Simulation summary

## NaLiTaNbO₆ (R3, No. 146)
DFT (PBE) results
computed width of the largest electronic gap close to EF: 3.198 eV
computed HOMO-LUMO energy gap ΔEHL: 3.198 eV

## Hf₂SSe₂Te (P3m1, No. 156)
r2SCAN+rVV10 results
DOS within ~0.4 eV of EF: 0.310 states/eV per atom

## MnFe3 (P4/mmm), neutral H interstitial, under +1% of biaxial strain in the (001) plane, 32-atom cell
DFT (PBEsol) results
remark: doubtful
max. displacement of host atoms: 0.055 Å

## ferroelectric NaNO₂
r2SCAN meta-GGA results
volume: 12.8 Å³ per atom
expt.: volume = 13.92 Å³/atom (diffraction)

## Ta₂O₅ (Cmmm, No. 65), neutral H interstitial (Hᵢ), 28-atom supercell
DFT (PBEsol) results
max. displacement of host atoms: 0.404 Å

## monoclinic Ga₂O₃, neutral Ga-site vacancy (V_Ga) (4-fold site), 30-atom supercell
DFT (PBEsol) results
net spin magnetization integrated over the cell: 3 μ_B
largest local magnetic moment (spin contribution): 0.614 μ_B

## NiCu₅(010) slab (Cmmm, No. 65), t_film = 5.3 Å
DFT (PBEsol) results
vacuum work function: 4.79 eV

## Li₂ZrMoO₆(112̄0) slab (R3̄, No. 148), t_film = 5.1 Å
HSE06@PBE results
ionization potential (IP): 8.15 eV

## Cd₅STe₄ (Cm, No. 8)
Stillinger-Weber (force field) results
volume: 32.0 Å³ per atom

## MgSiN₂ (R3̄m, No. 166)
SevenNet-l3i5 (machine-learned potential) results
volume: 8.6 Å³ per atom

## GeSiO₄(001) slab (P2₁/c, No. 14), t_film = 9.4 Å
PBEsol+D3 results
ionization potential (IP): 6.96 eV

## rock-salt ZrN (Fm3̄m, No. 225), neutral N interstitial (Nᵢ), Zr-rich environment, 32 atoms per supercell
PET-OMAD-S (machine-learned potential) results
formation energy E_f: 7.29 eV

## VOBr (Pmmn)
DFT-LDA results
DOS within ~0.2 eV of EF: 0.856 states/eV per atom
spin polarisation of the electronic states near the Fermi level: 100 %
largest local magnetic moment (spin contribution): 1.921 μ_B

## Au₃CuIn₂(110) slab (P4mm, No. 99), t_film = 7.5 Å
r2SCAN+D4 results
DOS within ~0.2 eV of EF: 0.381 states/eV per atom

## RuAl₂N₃(010) slab (Pmmn, No. 59), t_film = 4.2 Å
DFT (PBE) results
vacuum work function: 3.83 eV

## zinc-blende ZnS (F-43m), (110) surface, 3.8 Å film
PBE0@PBE results
CBM depth below vacuum: 2.55 eV
expt.: electron affinity = 3.8 eV ((110) face, photoemission ionisation energy minus band gap)